Task: estimate the DFT (r2SCAN) result for CuGaSe2 (space group I-42d) (on the lattice of CuInSe2).
Answer: mean NN distance 2.517 Å and ⟨dNN⟩ (Ga site, 4-fold coordination) 2.518 Å

Q: What does r²SCAN+D3(BJ) give for SnPt2Se6 (space group P-3m1, #164) (+1% equibiaxial strain in (0001))?
A: The lowest optical phonon frequency at Γ (imaginary shown as negative) is 22.15 cm^-1.

Q: What does DFT (r2SCAN) give for CdZn3S3Se (space group R3m)?
A: The theoretical direct gap Eg,dir is 1.761 eV.

Q: What does DFT-PBEsol give for K2AuBr4 (space group P4/mmm)?
A: The E_f is -1.18 eV atom⁻¹.

Task: estimate the DFT-PBEsol result for Zr5AlC2 (space group P-6m2, #187).
Answer: V/N 17.6 A^3/atom

Q: What does HISS+SOC give for CoNi2AgAl4 (space group P4/mmm, #123)?
A: The theoretical VBM–CBM gap is 0.00 eV.

Experiment gives unstrained TaC (Fm-3m) a volume of 11.04 Å³/atom (diffraction).
Task: estimate the MS-PBEl result for rock-salt TaC (space group Fm-3m, #225) (-1.5% equibiaxial strain in (110)).
Answer: V/N 10.9 A^3/atom

As measured, Cd0.25Zn0.75S (alloy, P63mc) has a band gap of 3.2 eV (film, optical absorption).
Q: What does hybrid DFT (HSE06) give for CdZn3S4 (space group R3m, #160) (external pressure of 6 GPa)?
A: The theoretical direct gap Eg,dir is 2.901 eV.

Task: estimate the BEEF-vdW result for Ga4N2AsSb (space group Pmm2, #25).
Answer: N(E) within ~0.2 eV of EF 0.187 states/eV per atom

Task: estimate the DFT-PBEsol result for zircon-type LaVO4 (external pressure of 1.5 GPa).
Answer: static dielectric constant κ 12.1

Q: What does PBEsol+SOC give for BaCa3Zn2 (space group P4mm, #99) (in the unit cell of BaSr3Zn2) (remark: doubtful)?
A: The N(E) within ~0.2 eV of EF is 0.960 states/eV per atom.

Q: What does MACE-MPA-0 (machine-learned potential) give for HfTi2MoN4 (space group P3m1, #156)?
A: The c44 is 130.3 GPa, the Poisson's ratio (Hill) is 0.261, the longitudinal acoustic velocity (polycrystalline average) is 7.420 km/s, the aggregate shear-wave velocity VS is 4.219 km/s and the Debye temperature ΘD from the average sound velocity is 642.9 K.